Calculated properties

HISS run on tetragonal Fe3Pd4Si (#139) (remark: not the ground state) finished: largest spin moment on one atom = 3.704 μB
HSE run on monoclinic CrAuSe4 (#10), spiral order, spins rotating in 120° steps finished: largest spin moment on one atom = 3.063 μB
HSE run on orthorhombic Ga2CrTeO8 (#65), biaxially strained by +2.4% in the (001) plane, cell otherwise fixed finished: largest spin moment on one atom = 2.152 μB
r²SCAN run on CsMnCl3 (Pm-3m) finished: largest spin moment on one atom = 4.352 μB
HSEsol run on tetragonal PbCoS2 (#129), ferromagnetically ordered (remark: doubtful) finished: largest spin moment on one atom = 1.392 μB
HSE03 run on tetragonal CoCuO4 (#109), at 16 GPa finished: largest spin moment on one atom = 0.878 μB
PBEsol+U run on trigonal Li14Mn2O9 (#147), ε_biax = +3% in the (0001) plane finished: largest spin moment on one atom = 4.473 μB
PBEsol+U run on tetragonal Cd4MnSe4Te (#82) finished: largest spin moment on one atom = 4.543 μB
HSE run on rhombohedral MoSbF6 (#148) (remark: doubtful: it relaxed to a cell whose proportions differ from the given one's by over 8%) finished: largest spin moment on one atom = 2.632 μB
HSE run on RbCo3O6 (C2/m), -2% biaxial strain in the (010) plane (remark: doubtful: the run may have ended in a false, metastable or unconverged electronic or spin state) finished: largest spin moment on one atom = 1.014 μB
r²SCAN run on rhombohedral Na2HgMnCl6 (#146), spins antiparallel between neighbouring (10-11) planes finished: largest spin moment on one atom = 4.507 μB, energy relative to the ferromagnetic start = -6.61 meV per Mn atom
r²SCAN+SOC run on orthorhombic CrSbO4 (#65) finished: largest spin moment on one atom = 2.844 μB, largest orbital moment on one atom, in size = 0.027 μB
WC run on monoclinic TaNbVO6 (#8), spin-parallel state finished: largest spin moment on one atom = 1.977 μB
HISS run on monoclinic SrSn2NiF8 (#10) finished: largest spin moment on one atom = 1.809 μB
HSE run on monoclinic Li2CoCrO4 (#12), +1.5% [001] uniaxial strain, lateral dimensions fixed finished: largest spin moment on one atom = 2.824 μB
v2-sregTM run on cubic YVO3 (#221) (remark: doubtful) finished: largest spin moment on one atom = 1.471 μB [lab value: YVO3 (low-temperature perovskite phase (below 75 K), Pnma): ordered moment = 1.72 μB (single crystal, for V, neutron diffraction magnetic refinement)]
r²SCAN run on cubic In2MnZnF6 (#225), under uniaxial strain of -3% in the [110] direction finished: largest spin moment on one atom = 4.420 μB, orbital moment of the most magnetic element = 0.002 μB, energy relative to the unstrained cell = 2.666 meV/atom, uniaxial stress, positive in tension = -2.031 GPa
rVV10 run on triclinic C12H11Cl3CoN6 (#2), at 1 GPa finished: largest spin moment on one atom = 2.337 μB
BEEF-vdW run on orthorhombic CaCePd2As2 (#51) finished: largest spin moment on one atom = 0.617 μB
r²SCAN run on NiSeO3 (Pnma), -1.5% biaxial strain in the (001) plane (remark: not the ground state) finished: largest spin moment on one atom = 1.699 μB, energy relative to the unstrained cell = 2.969 meV/atom, mean in-plane stress, positive in tension = -2.954 GPa [lab value: unstrained NiSeO3 (perovskite, Pnma): ordered moment = 2.11 μB (for Ni, 2.3 K, neutron powder diffraction)]
r²SCAN run on Fe2As2O7 (C2/m) finished: largest spin moment on one atom = 3.660 μB
LDA run on rhombohedral FeTlO3 (#148), applied [1-100]–[11-20] shear of +2.25% finished: largest spin moment on one atom = 1.947 μB
rev-vdW-DF2 run on monoclinic CrMn2I6 (#12) finished: largest spin moment on one atom = 4.329 μB
LDA+U run on trigonal Ba2MnO3 (#164), at 4 GPa finished: largest spin moment on one atom = 4.707 μB